Simulation summary

Calculations on a trisodium nitride(112̄0) slab (P6/mmm) (4.4 Å film) with PBEsol yield a work function φ of 2.28 eV.

With MACE-MPA-0+D3(BJ) (machine-learned potential), we obtain for CaMg₄O₅ (calcium magnesium oxide) (R3̄m) a single-crystal elastic constant C44 of 109.5 GPa.

Calculations on MgVF₅ (magnesium vanadium fluoride) (C2/c) with r²SCAN yield an average bond length from Mg to its 5 closest atoms of 1.970 angstrom.

With PBE, we obtain for an intermetallic RuIr(112̄0) slab (P6̄m2) (9.5 Å film) (remark: doubtful: it includes the strain energy of another functional's geometry) a γ_surf of 3.38 J m⁻².

Calculations on intermetallic NiCu₃Al₄ (P4/mmm) with LDA yield a D(E) averaged from about 0.4 eV below to about 0.4 eV above E_F of 0.243 states/eV per atom.

With r²SCAN, we obtain for an ordered In₀.₅Al₀.₅As(112̄0) slab (P3m1) (4.1 Å film) a γ_surf of 0.52 J m⁻².

Calculations on FeB-type titanium monosilicide with PBE yield a D(E) averaged from about 0.4 eV below to about 0.4 eV above E_F of 0.386 states/eV per atom.

With PBEsol, we obtain for ordered Mg₀.₅Zn₀.₅Se₀.₂₅Te₀.₇₅ (Pm) an average bond length from Zn to its 4 closest atoms of 2.614 angstrom.

As measured, undoped CsCl (Pm-3m) has a band gap of 8.3 eV. Calculations on a Fᵢ⁰ center in B2 caesium chloride (32-atom cell) with PBE yield a calculated largest energy gap near the Fermi level of 4.140 eV and a calculated energy separation between the highest filled and lowest empty states of 0.855 eV.

With PBE, we obtain for an intermetallic PtCuAl₃(112̄0) slab (P3m1) (8.5 Å film) a work function φ of 4.64 eV.

With SCAN, we obtain for a V_{Al}⁰ center in intermetallic RuAl₂ (Fddd) (24-atom cell, Ru-rich) (remark: doubtful: it includes the strain energy of another functional's geometry) a defect formation enthalpy ΔH_f of 2.27 eV.

With PW91, we obtain for the (11-20) surface of B2NP (R3m) (8.7 Å film) an electron affinity χ of 4.59 eV.